Simulation summary

r2SCAN+U+rVV10 gives orthorhombic Ba2CrO5C in Pmc2_1, #26 a calculated minimum direct band gap of 3.10 eV. r2SCAN+U+rVV10 predicts that tetragonal WCrRa2O6 in I4/mmm, #139 has a calculated minimum direct band gap of 1.56 eV. DFT-HSE06 predicts that LiMgBi in P63mc has a calculated minimum direct band gap of 0.67 eV. Experiment gives LiMgBi (antifluorite type, F-43m) a band gap of 0.4 eV. DFT-HSE06 gives monoclinic ZnK2SiO4 in Pc, #7 a calculated minimum direct band gap of 5.47 eV. r2SCAN+D4 predicts that rhombohedral SiCNCl3 in R3m, #160 has a calculated minimum direct band gap of 6.01 eV. DFT-HSE06 predicts that ZnThN2 in Pna21 has a calculated minimum direct band gap of 1.95 eV. HSEsol predicts that orthorhombic ordered BeSe0.5S0.5 in Pna2_1, #33 has a calculated minimum direct band gap of 4.33 eV, a density of 3.48 g/cm³ and a formation energy with respect to competing phases of 15 meV atom⁻¹. DFT-PBE gives rhombohedral TiMgN2 in R-3m, #166 a calculated minimum direct band gap of 1.42 eV. r2SCAN+rVV10 gives hexagonal TlLiTe in P6_3/mmc, #194 a calculated minimum direct band gap of 0.94 eV. DFT-HSE06 gives hexagonal CrCuO2 in P6_3/mmc, #194 a calculated minimum direct band gap of 3.49 eV. Experiment gives CrCuO2 (R-3m) a smallest direct gap of 3.24 eV (powder, 295 K, diffuse reflectance). DFT-HSE06 predicts that orthorhombic NbInI8 in Cmcm, #63 has a calculated minimum direct band gap of 1.51 eV. DFT-HSE06 gives orthorhombic SbSeBr in Pnma, #62 a calculated minimum direct band gap of 2.16 eV.